Calculated properties

Formula	Symmetry	Case	Functional	V/N [A^3/atom]	expt.
Al4PAs3	Pmm2	-	PBEsol	22.3	-
In₃Ag₃Sb₂	Pmm2, orthorhombic	external pressure of 4 GPa	PET-OMat-S (machine-learned potential)	22.6	-
Ga₃In₂As₅	R3m, rhombohedral	(0001) in-plane biaxial strain of +2%	PBEsol	25.6	-
Nb₂TaP₃	Fdd2, orthorhombic	(001) in-plane biaxial strain of -0.75%	PET-OMAD-S (machine-learned potential)	15.4	-
WTiSnTe₆	Cm, monoclinic	-	PBE	29.4	-
W₂SeTe₃	P3m1, trigonal	-	PBE+D3(BJ)	23.1	-
TlI-type tin monosulfide	-	-1.6% strain applied along the [001] axis	rev-vdW-DF2	24.0	unstrained SnS (Pnma): volume 24.54 Å³/atom (diffraction)
NiCoIrNb	Pmmm, orthorhombic	-	PET-OMat-S (machine-learned potential)	13.3	-
FeRuNb₂	P4/mmm, tetragonal	-	MACE-MPA-0 (machine-learned potential)	15.3	-
Mg₂CaAs₂	P3̄m1, trigonal	(0001) in-plane biaxial strain of +1.6%	r2SCAN	23.8	unstrained Mg2CaAs2 (P-3m1): volume 23.26 Å³/atom (diffraction)
Ca₃GeS	Pm3̄m, cubic	-	PET-OMAD-S (machine-learned potential)	28.0	-
SnSi₃Ge₄	R3m, rhombohedral	(0001) in-plane biaxial strain of -2.25%	SevenNet-l3i5 (machine-learned potential)	22.9	-
NbSbI	P3m1	-	LDA	25.5	-
NiCo₃Fe	Cm, monoclinic	-	EAM (force field)	11.2	-
rock-salt zinc oxide	-	-	rigid-ion Morse (force field)	9.1	ZnO (P63mc): volume 11.90 Å³/atom (293 K, diffraction)
EuGeP₂	P3m1, trigonal	-	PET-OMat-S (machine-learned potential)	27.7	-